DFT results

[mBEEF] SrLiCu2 [R-3m]: average volume per atom = 21.5 Å^3/atom
[DFT (PBEsol)] W2Rh3Zn [P4/mmm]: bulk resistivity at room temperature = 10.3 micro-ohm cm
[MACE-MPA-0 (machine-learned potential)] TiCu2 [P6/mmm]: modulus of rigidity (Hill average) = 50.00 GPa, VRH Young's modulus = 134.8 GPa, C11 = 254.9 GPa, C12 = 111.5 GPa, C13 = 93.08 GPa, C33 = 225.3 GPa
[DFT-LDA] CaMgVI6 [P312]: average volume per atom = 33.6 Å^3/atom
[DFT (PBEsol)] CaPtPb2O6 [Cmmm], under 7.5 GPa: electronic DOS in a window of about ±0.2 eV centered on the Fermi energy = 0.203 states/eV per atom
[DFT (PBEsol)] Ga3Al5As4Sb4 [R3m] (remark: without LO-TO splitting): top zone-centre optical mode = 360 cm-1
[HSE12s] NbRuNiCu [P-1]: theoretical band gap E_g = 0.00 eV
[rVV10] Li2TeIBr5 [Cm], under uniaxial strain of -1% in the [100] direction: minimum optical phonon frequency ω_min at the Γ point (imaginary modes negative) = 57.38 cm-1
[r²SCAN0] CaMnS2O8 [C2/m]: average volume per atom = 12.8 Å^3/atom
[r2SCAN meta-GGA] MgCd2Te3 [Cmc21], under uniaxial strain of -0.75% in the [001] direction: minimum optical phonon frequency ω_min at the Γ point (imaginary modes negative) = 30.77 cm-1, orientationally averaged electronic relative permittivity ε_r,∞ = 6.345, mean long-wavelength refractive index = 2.519
[HISS] alpha-iron disilicide: average volume per atom = 11.8 Å^3/atom [lab value: volume = 12.47 Å³/atom (diffraction)]
[DFT (PBEsol)] ordered Mg0.75Hg0.25Te [P-43m], under 6 GPa: theoretical direct band gap = 1.380 eV
[HSE06 hybrid DFT] TaNbAl [I4mm]: electronic DOS in a window of about ±0.2 eV centered on the Fermi energy = 0.789 states/eV per atom, Fermi velocity averaged over the Fermi surface = 3.336 10⁵ m/s
[SCAN+rVV10] Nb6RuAlC4 [P-6m2]: electronic DOS in a window of about ±0.4 eV centered on the Fermi energy = 0.438 states/eV per atom
[WC] Ca2PSb2 [Immm]: electronic DOS in a window of about ±0.2 eV centered on the Fermi energy = 0.267 states/eV per atom
[DFT (PBEsol)] VNi5 [P4/mmm]: v_t (polycrystal) = 3.296 km s⁻¹, Debye temperature from elastic constants = 498.0 K
[HSE06 hybrid DFT] wurtzite beryllium monoxide, under uniaxial strain of +2.4% in the [1-100] direction: theoretical direct band gap = 9.322 eV [lab value: unstrained BeO (wurtzite, P63mc): band gap = 10.6 eV]
[HSE06 hybrid DFT] NiIn4 [Pm-3m] (remark: doubtful: it includes the strain energy of another functional's geometry): ΔH_f = -0.06 eV per atom
[HSE06 hybrid DFT] AuCuIn2Te4 [I-4]: theoretical direct band gap = 0.581 eV, hole effective mass (harmonic mean over directions) = 0.127 m_0
[PET-OMAD-S+D3(BJ) (machine-learned potential)] Cs2SnClBr5 [I4mm]: C44 = 12.85 GPa, ν_VRH = 0.253, longitudinal wave velocity of the polycrystalline aggregate = 2.515 km s⁻¹, v_t (polycrystal) = 1.446 km s⁻¹, Debye temperature from elastic constants = 151.3 K
[EAM (force field)] PdAg5 [Cmmm], (100) plane strained biaxially by +2.4%, remaining dimensions unchanged (remark: without LO-TO splitting): top zone-centre optical mode = 161 cm-1
[SG4] V2CO [I41/amd], at the lattice parameters of Ti2CO: electronic DOS in a window of about ±0.2 eV centered on the Fermi energy = 0.948 states/eV per atom
[r2SCAN meta-GGA] Co3Si [P63/mmc], under uniaxial strain of -2.4% in the [0001] direction: minimum optical phonon frequency ω_min at the Γ point (imaginary modes negative) = 32.73 cm-1
[r²SCAN+D3(BJ)] Ga3Al3TeSe2S3 [P31m], +2% biaxial strain in the (0001) plane (remark: without LO-TO splitting): top zone-centre optical mode = 412 cm-1
[evGW0@r²SCAN] BiSbTe5 [Cm], under uniaxial strain of -3% in the [010] direction: theoretical band gap E_g = 0.85 eV
[HISS] ScAg5Si [P4/mmm], on the lattice of ScPt5Si: electronic DOS in a window of about ±0.2 eV centered on the Fermi energy = 0.359 states/eV per atom
[r2SCAN meta-GGA] Ti2W3CN4 [P3m1]: average volume per atom = 10.0 Å^3/atom
[DFT (PBEsol)] KHgSb [P63/mmc]: average volume per atom = 33.9 Å^3/atom
[DFT-LDA] open-framework Si (Si24) [Cmcm]: average volume per atom = 21.2 Å^3/atom [lab value: Si (Fd-3m): volume = 20.02 Å³/atom (300 K, diffraction)]
[r2SCAN meta-GGA] Y3GaO6 [Cmc21], under 12 GPa (remark: without LO-TO splitting): top zone-centre optical mode = 715 cm-1
[optPBE-vdW] LaZn2Al2 [P4/mmm]: electronic DOS in a window of about ±0.2 eV centered on the Fermi energy = 0.296 states/eV per atom
[HSEsol+SOC] AgPt [P4/mmm], superlattice with a 3 + 3 repeat: theoretical band gap E_g = 0.00 eV